When O6Sb2Zn (space group P4_2/mnm) is calculated with DFT (r2SCAN), the low-frequency dielectric constant is 11.8. When BaGa12O19 (space group P6_3mc) is calculated with hybrid DFT (HSE06), the theoretical band-gap energy is 4.09 eV. We ran r2SCAN+rVV10 on zinc blende BeSe (space group F-43m) and found that its bulk modulus B is 81 GPa. Experimentally, it has a bulk modulus of 92.2 GPa (zinc blende (B3), powder, 300 K). We ran hybrid DFT (HSE06) on CoMgN2Sr (space group C2/m) and found that its theoretical smallest direct band-gap energy Eg,dir is 1.93 eV. When Al6Ca4O13(111) (space group I-43m) is calculated with r2SCAN+U (remark: may be polar), the specific surface energy is 1.55 J/m^2. When orthorhombic ZnSiN2 (space group Pna21) is calculated with Boltzmann equation in the hybrid HSE06, the off-diagonal fraction κOD/κL at room temperature from phonon Boltzmann transport at the HSE06 level is 0.41 %, the ratio of largest to smallest principal lattice thermal conductivity at room temperature from the phonon Boltzmann equation at the HSE06 level is 1.19, the lattice thermal conductivity along the least conductive direction at room temperature (BTE, HSE06) is 51.24 W/mK, the HSE06-BTE average phonon linewidth normalized by frequency at room temperature is 0.73 % and the orientation-averaged phonon thermal conductivity at room temperature calculated with the HSE06 hybrid functional is 54.8 W/mK. We ran r2SCAN+rVV10 on Al5CuTe8 (space group P-42m) and found that its magnetic moment is 0.00 μB per atom. We ran r2SCANh on BaO12Sc2Te4 (space group P-1) and found that its volume per atom is 16.9 A^3/atom. We ran DFT (r2SCAN) on Ag2AsCuS4 (space group Pmn2_1) and found that its bulk modulus B is 62 GPa. When CaCuSi4O10 (space group P4/ncc) is calculated with r2SCAN+U, the ΔHf is -2.90 eV per atom. When CsN2P (space group Cmce) (temperature: 600, bands: hse06, carriers: holes, doping: 19) is calculated with AMSET without the carriers' screening of phonons (r2SCAN's bands fitted to HSE06's, with spin-orbit coupling), the AMSET hole drift mobility at T = 600 K is 2 cm² V⁻¹ s⁻¹, the μh (AMSET, 600 K, second-best axis) is 1 cm² V⁻¹ s⁻¹, the fraction of hole scattering due to polar phonons in the pure crystal at 600 K is 95 %, the polar optical phonon scattering rate of holes in the pure crystal at 600 K is 597.5 per ps, the AMSET-calculated mobility at 600 K for a hole concentration of 10¹⁹ cm⁻³ is 2 cm² V⁻¹ s⁻¹ and the electrical conductivity σ computed with AMSET for 10¹⁹ cm⁻³ hole doping at 600 K is 3 S/cm. When face-centered cubic Pb is calculated with DFT (r2SCAN), the ΔHf is 0.00 eV per atom. We ran DFT (r2SCAN) on Nd3Pd6Sb5(011) (space group Pmmn) and found that its specific surface energy is 0.84 J/m^2. When Cu2CdSiSe4 (space group Pmn21) is calculated with hybrid DFT (HSE06), the theoretical band-gap energy is 1.58 eV. We ran hybrid DFT (HSE06) on AlCu2GaSe4 (space group I-4) and found that its theoretical smallest direct band-gap energy Eg,dir is 1.78 eV and its theoretical band gap with SOC is 1.73 eV. Experimentally, CuAl0.5Ga0.5Se2 (alloy) has a band gap of 2.21 eV (single crystal, 10 K, from A exciton series, wavelength-modulated reflectivity). When In2Ir3Zr2(01-15) (space group R3m) is calculated with DFT (r2SCAN), the specific surface energy is 1.69 J/m^2.